Simulation summary

Cu2Ag4Ni (I4/mmm, tetragonal) / EAM (force field) / modulus of rigidity (Hill average): 26.23 GPa / E_Hill: 72.88 GPa / elastic constant C11: 143.9 GPa / elastic constant C12: 87.97 GPa / elastic constant C13: 105.3 GPa / elastic constant C33: 110.3 GPa
BaB2HfO6 (R-3, rhombohedral) / r2SCAN / formation enthalpy: -3.21 eV atom⁻¹
La2MgCa (Fm-3m, cubic) / MS-PBEl / volume: 35.4 Å3/atom
V2CaO4 (Fd-3m, cubic) / r2SCAN / volume: 11.9 Å3/atom [measured: V2CaO4 (Pnma): volume = 10.54 Å³/atom (diffraction)]
CdBaOSe (P63mc, hexagonal) / LDA (remark: without LO-TO splitting) / highest optical phonon frequency at Γ: 519 cm^-1
CuPdV2 (P4/mmm, tetragonal) / r2SCAN / calculated VBM–CBM gap: 0.00 eV
Ga3BP4 (Pmm2) / PET-OMAD-S (machine-learned potential) / formation enthalpy: -0.30 eV atom⁻¹
CdO (P63/mmc, hexagonal) / PET-OMAD-S (machine-learned potential) / elastic Debye temperature θ_D: 247.6 K [measured: CdO (NaCl structure, Fm-3m): Debye temperature = 255 K (diffraction, divalent-ion scattering factors, X-ray Debye-Waller factors)]
Sr6CuN (C2/m) / r2SCAN / mass density: 3.182 g/cm3 / mean nearest-neighbour distance: 2.700 Å / a: 7.297 Å / unit cell dimension b: 12.64 Å / c: 7.139 Å / β (conventional cell): 106.9 °
Cd5ZnSSe5 (R3), +0.5% biaxial strain in the (0001) plane / HSE12s / calculated VBM–CBM gap: 1.86 eV
Al2GaPAs2 (P3m1, trigonal) / LDA / volume: 21.6 Å3/atom
GaTi2N (R-3m, rhombohedral) / WC / density of states within about 0.2 eV of the Fermi energy: 0.426 states/eV per atom / average Fermi velocity: 3.304 10⁵ m/s
Ag2O (Imma, orthorhombic) / r2SCAN / volume: 16.5 Å3/atom [measured: Ag2O (Pn-3m): volume = 17.50 Å³/atom (diffraction)]
Ga3InPSb3 (P3m1, trigonal) / PET-OMAD-S (machine-learned potential) (remark: without LO-TO splitting) / highest optical phonon frequency at Γ: 304 cm^-1
HgZn4S5 (R3m, rhombohedral) / PET-MAD-S 1.6 (machine-learned potential) / bulk elastic modulus: 70 GPa
CaBaLi2P2 (P-3m1, trigonal) / r2SCAN / formation enthalpy: -1.15 eV atom⁻¹